DFT results

## La₃Na₃S₃Te₂Se [Cm, no. 8]
DFT-PBEsol results
static dielectric constant κ: 15.0

## MoZnO₄ [I4₁/a, no. 88]
DFT (LDA) results
average volume per atom: 10.5 Å³ per atom
measured: MoZnO4 (P-1): volume = 14.27 Å³/atom (diffraction)

## AgAlS2 [R-3m]
DD-RSH-CAM results
theoretical band gap Eg: 2.92 eV
measured: AgAlS2 (I-42d): band gap = 3.19 eV (single crystal, 300 K, thermoreflectance)

## Zn₂Mg₂S₃Te [Amm2, no. 38], uniaxially strained by -3.6% along [010]
PBE0+SOC results
theoretical band gap Eg: 2.61 eV

## CdRbAsF₆ [P312, no. 149]
DFT-r2SCAN results
average volume per atom: 19.1 Å³ per atom

## In₂S₂BrI [Cm, no. 8]
HSE06+D3 results
theoretical minimum vertical band gap: 2.636 eV

## GaInTe₃ [Cmc2₁, no. 36], uniaxially strained by +1.5% along [100]
r²SCAN+D3(BJ) results
remark: without LO-TO splitting
ω_max(Γ): 231 cm-1

## In₂Ni₄YLa [P6̄m2, no. 187]
DFT-r2SCAN results
density of states within about 0.2 eV of the Fermi energy: 0.575 states/eV per atom

## CrBi₂CuO₆ [C2/m, no. 12]
DFT-HSE06 results
remark: doubtful
theoretical band gap Eg: 1.09 eV

## PtCrS₂ [R3̄m, no. 166]
DFT-r2SCAN results
remark: doubtful: it relaxed to a cell whose proportions differ from the given one's by over 8%
magnetic moment: 0.70 μB per atom

## L12 Cu₃Pt, at 3 GPa
EAM (force field) results
average volume per atom: 11.6 Å³ per atom

## Al₂SrTe₄ [I422, no. 97], biaxially strained by -2.25% in the (001) plane, cell otherwise fixed
ωB97X results
theoretical minimum vertical band gap: 6.591 eV

## In₂Au₂MgCa [P3̄m1, no. 164]
OFR2 results
formation enthalpy: -0.53 eV/atom

## Au₇Pd₂ [P3̄1m, no. 162]
DFT (LDA) results
density of states within about 0.4 eV of the Fermi energy: 0.382 states/eV per atom

## antiperovskite Mn4N [Pm-3m], +0.5% uniaxial strain along [001]
DFT-r2SCAN results
average volume per atom: 12.7 Å³ per atom
measured: unstrained Mn4N (Pm-3m): volume = 11.57 Å³/atom (diffraction)

## SnGeBi2Te5 [R3m], +0.8% uniaxial strain along [1-100]
r²SCAN+rVV10 results
mean lateral strain ε_lat: -0.242 %